DFT results

triclinic CuAgIn2Se2Te2 (space group P1) was studied in PET-OMat-S (machine-learned potential), where its atomic volume equals 30.0 Å³ per atom.

tetragonal BaInAu2Zn (space group I-4m2) was studied in HSE12s+SOC, where its calculated electronic band gap equals 0.00 eV.

orthorhombic Sc2Mn3RuSi4 (space group C222) was studied in GGA-PBEsol (remark: doubtful: it relaxed to a cell whose proportions differ from the given one's by over 8%), where its total magnetic moment per atom equals 0.60 μB/atom.

Within HSE, FeRu3Ga12 (space group Amm2) (+1.2% biaxial strain in the (001) plane) is found to have a calculated electronic band gap of 0.82 eV.

Within HSE, Pb3Sc4O9 (space group R-3) is found to have an atomic volume of 13.8 Å³ per atom.

Within PET-OMAD-S (machine-learned potential), cubic Mg3CdS4 (space group P-43m) (-0.75% [001] uniaxial strain) is found to have an average lattice thermal conductivity at 300 K of 8.389 W/(m K), an in-plane (⊥ c) lattice thermal conductivity at 300 K of 8.361 W/(m K), a c-axis component of the lattice thermal conductivity tensor at 300 K of 8.445 W/(m K) and a directionally averaged lattice thermal conductivity at 300 K without isotope scattering of 8.609 W/(m K).

Within sX-LDA, Al3PAs2 (space group P63mc) (-3% uniaxial strain along [1-100]) is found to have a calculated E_g^dir of 2.193 eV.

CsRbIn2I6 (space group Cm) was studied in GGA-PBEsol, where its mean radius of the first coordination shell around the iodine site equals 2.787 angstrom.

Within PBE0, tetragonal CdZnS2 (space group P-4m2) (P = 1.5 GPa) is found to have a calculated electronic band gap of 3.19 eV.

Within SCAN, In2GaTe3 (space group P-3m1) (+1% biaxial strain in the (0001) plane) is found to have a density of states within about 0.2 eV of the Fermi energy of 0.377 states/eV per atom.

hexagonal Ti4C2GeAl (space group P-6m2) was studied in HSE, where its density of states within about 0.2 eV of the Fermi energy equals 0.292 states/eV per atom.

Within PET-OMat-S (machine-learned potential), hexagonal Dy2Ni2Te (space group P-6m2) is found to have a formation energy from the elements of -0.82 eV per atom.

orthorhombic K2Li4PSb (space group Pmm2) was studied in PBEsol+D4, where its min. optical phonon freq. at Γ (imag. as negative) equals 65.71 cm^-1.

Within DFT-LDA, tetragonal KSr2AsO (space group P4/mmm) is found to have a directionally averaged hole effective mass (harmonic mean) of 0.260 m_e.

rhombohedral Zn2TiSnO6 (space group R3) was studied in evGW0@r²SCAN, where its calculated E_g^dir equals 5.125 eV.

monoclinic Na2LiFe3O6 (space group C2/m) was studied in GGA-PBEsol (remark: doubtful), where its formation energy from the elements equals -1.50 eV per atom.

Within r²SCAN, FrCsPb2F6 (space group Fm-3m) (-1.6% biaxial strain in the (111) plane) (remark: without LO-TO splitting) is found to have a maximum zone-center phonon frequency (no LO-TO splitting) of 433 cm^-1.

wurtzite beryllium oxide (space group P6_3mc) was studied in HSE, where its calculated electronic band gap equals 9.52 eV. In the lab, it shows a band gap of 10.6 eV (wurtzite).

triclinic HfAuCl6 (space group P-1) was studied in DFT-LDA (remark: without LO-TO splitting), where its maximum zone-center phonon frequency (no LO-TO splitting) equals 357 cm^-1.

trigonal LaLuCu2O4 (space group P-3m1) was studied in HSE, where its atomic volume equals 16.5 Å³ per atom.

Within GGA-PBEsol, rhombohedral Be2Zn3SSe4 (space group R3m) (P = 2 GPa) (remark: without LO-TO splitting) is found to have a maximum zone-center phonon frequency (no LO-TO splitting) of 561 cm^-1.

AlB2-type tungsten diboride was studied in r²SCAN, where its atomic volume equals 8.7 Å³ per atom. Experimentally, WB2 (P6/mmm) has a volume of 8.03 Å³/atom (diffraction).

monoclinic Sr2AuBiO6 (space group C2/m) (under biaxial strain of +1.6% in the (010) plane) was studied in r²SCAN, where its ε_s equals 15.0.

cubic Cs2SrCdCl6 (space group Fm-3m) was studied in HSE, where its bulk modulus K equals 27 GPa.